Computed values

## tetragonal Rb2WOCl5 (No. 107), +0.75% [001] uniaxial strain
r²SCAN+D3(BJ) results
electronic DOS in a window of about ±0.2 eV centered on the Fermi energy: 0.420 states/eV per atom
energy relative to the unstrained structure: 0.063 meV atom⁻¹
stress along the uniaxial loading direction (positive for tension): 0.136 GPa

## rhombohedral NbBSe (No. 166)
PBEsol+DMFT results
max. long-lived d moment (PM state): 0.038 μ_B
largest instantaneous d-shell magnetic moment: 1.681 μ_B
mass enhancement factor: 1.057

## rhombohedral Ga (No. 166)
DFT-PBEsol results
remark: without LO-TO splitting
highest optical phonon frequency at Γ: 276 1/cm
experiment: Ga (Cmce): highest zone-centre phonon = 246 cm⁻¹ (Raman scattering)

## monoclinic Na2LaScSeS3 (No. 6)
WC results
volume per atom: 23.3 Å^3/atom

## trigonal Ca2MnO3 (No. 164)
DFT-PBEsol results
ΔHf: -2.40 eV per atom

## orthorhombic CsNa2Bi (No. 59), under uniaxial strain of -1.5% in the [010] direction, other dimensions fixed
DFT-PBEsol results
electronic DOS in a window of about ±0.2 eV centered on the Fermi energy: 0.139 states/eV per atom
energy relative to the unstrained structure: 0.546 meV atom⁻¹
stress along the uniaxial loading direction (positive for tension): -0.301 GPa

## orthorhombic ordered Ba0.25Sr0.75HAs (No. 44)
DFT-PBEsol results
mh* (harmonic average over directions): 0.487 m₀

## cubic MnCu4In (No. 216), under uniaxial strain of +3% in the [110] direction, other dimensions fixed
DFT-PBEsol results
remark: without LO-TO splitting
highest optical phonon frequency at Γ: 327 1/cm

## cubic MnIr2Al (No. 225), fixed MnCo2Al cell
HISS results
computed electronic band gap: 0.00 eV

## rhombohedral ordered Mg0.2Cd0.8Te (No. 160), +1.5% [1-100] uniaxial strain
DFT-PBEsol results
softest optical mode frequency at q = 0 (negative if unstable): 20.24 1/cm

## tetragonal TiPd5Si4 (No. 123)
DFT-r2SCAN results
computed electronic band gap: 0.00 eV

## TaMoAuPt (Pmmm)
rev-vdW-DF2 results
softest optical mode frequency at q = 0 (negative if unstable): 77.21 1/cm

## tetragonal Ag3AuAl4 (No. 123)
PET-OMat-S (machine-learned potential) results
ΔHf: -0.07 eV per atom

## C15 LaCo2 (No. 227)
DFT-HSE06 results
ΔHf: 0.06 eV per atom

## orthorhombic ordered MgZn0.5Cd0.5SnO4 (No. 44)
DFT-HSE06 results
mass per unit volume: 5.805 g/cc
average nearest-neighbor distance ⟨dNN⟩: 2.048 angstrom
a: 6.133 angstrom
b-axis lattice constant: 6.300 angstrom
c-axis length: 8.763 angstrom
avg. NN distance at the Sn site (6 neighbors): 2.074 angstrom

## rhombohedral ordered In0.6Al0.4P0.8Sb0.2 (No. 160), fixed In3Ga2P4Sb cell
DFT (LDA) results
electronic DOS in a window of about ±0.2 eV centered on the Fermi energy: 0.069 states/eV per atom